Calculated properties

Li3ClI2 [Imm2, orthorhombic] | DFT-r2SCAN | volume: 28.3 Å³/atom
Sb2OSeS [P1, triclinic] | DFT-HSE06 (remark: doubtful: the cells may differ in a second way, such as a distortion that only some of them made, so their differences needn't come from the stated change) | volume: 25.5 Å³/atom
Na6TePo2 [Immm, orthorhombic] | PET-MAD-S 1.6 (machine-learned potential) | volume: 33.6 Å³/atom
Sc2RuCu2 [I4/mmm, tetragonal] | r2SCAN+SOC | volume: 15.5 Å³/atom
HfNi5 [Cmmm, orthorhombic], (100) in-plane biaxial strain of -1.5% | DFT-PBEsol | volume: 11.6 Å³/atom
NbMnCoGa [F-43m, cubic] | DFT-PBEsol | volume: 12.7 Å³/atom
B2 CoGa [Pm-3m, cubic] | DFT-r2SCAN | volume: 11.5 Å³/atom; vs observed: volume = 11.98 Å³/atom (diffraction)
CaInGeH [P3m1] | DFT-r2SCAN | volume: 20.3 Å³/atom
TaCo2In [Fm-3m, cubic] | HSE12s (remark: doubtful) | volume: 15.3 Å³/atom
HfZrMoN2 [R3m, rhombohedral] | DFT-PBEsol | volume: 12.8 Å³/atom
HgZn2SeTe2 [Imm2, orthorhombic], uniaxial [010] strain of +0.5% | DFT-HSE06 | volume: 29.1 Å³/atom
alpha-germanium | DFT-HSE06 | volume: 23.0 Å³/atom; vs observed: volume = 22.63 Å³/atom (298 K, diffraction)
GeSi2N4 [Fd-3m], at 2.5 GPa | PBEsol+D3(BJ) | volume: 8.7 Å³/atom
PbHgS2 [C2/m] | DFT (LDA) | volume: 22.1 Å³/atom
AgTlS [Pnma] | DFT-PBEsol | volume: 23.0 Å³/atom
K2Au2Se3S [Amm2, orthorhombic] | DFT-r2SCAN | volume: 27.2 Å³/atom
LaYO3 (lanthanum yttrium oxide) [P-3m1, trigonal], at 5 GPa | PET-OMat-S (machine-learned potential) | volume: 14.6 Å³/atom
Ta2W2MoN5 [P3m1, trigonal], uniaxial [0001] strain of +0.8% | PET-OMat-S (machine-learned potential) | volume: 10.6 Å³/atom
Na2NiBr5 [I4mm, tetragonal] | DFT-r2SCAN (remark: doubtful: it relaxed to a cell whose proportions differ from the given one's by over 8%) | volume: 30.9 Å³/atom
ZrPtGe [F-43m, cubic], at 1.5 GPa | DFT-PBEsol | volume: 19.0 Å³/atom; vs observed: ZrPtGe (Pnma) at ambient pressure: volume = 16.91 Å³/atom (295 K, diffraction)
LaNi2P2 [I4/mmm, tetragonal], (001) in-plane biaxial strain of -1% | DFT (LDA) | volume: 14.6 Å³/atom; vs observed: unstrained LaNi2P2 (I4/mmm): volume = 15.47 Å³/atom (diffraction)
beta-molybdenum digermanide [I4/mmm, tetragonal] | rev-vdW-DF2 | volume: 15.2 Å³/atom; vs observed: MoGe2 (Pnma): volume = 15.65 Å³/atom (diffraction)
In3Ga2AlSb6 [Pmm2, orthorhombic] | DFT-PBEsol | volume: 31.7 Å³/atom
MgZn3S2Se2 [Pm] | DFT-PBEsol | volume: 21.6 Å³/atom
WAs2 (tungsten diarsenide) [C2/m, monoclinic], (010) in-plane biaxial strain of +2.4% | DFT-r2SCAN | volume: 17.5 Å³/atom
BaRhIrSi2 [I-4m2, tetragonal] | DFT (LDA) | volume: 19.3 Å³/atom
RuPtAl2 [P4/mmm, tetragonal] | HSEsol | volume: 13.3 Å³/atom
Ni2Cu3 [R-3m, rhombohedral] | MACE-MPA-0 (machine-learned potential) | volume: 11.5 Å³/atom
Cd3HgSSeTe2 [Amm2] | Stillinger-Weber (force field) | volume: 29.9 Å³/atom
Ti2CuGe [P4/mmm], -0.5% biaxial strain in the (001) plane | PET-OMat-S (machine-learned potential) | volume: 14.8 Å³/atom
YZnNS [R-3m, rhombohedral] | r2SCAN+D3(BJ) | volume: 17.4 Å³/atom
Zn2Mg2SeTe3 [R3m, rhombohedral] | PET-OMat-S (machine-learned potential) | volume: 30.1 Å³/atom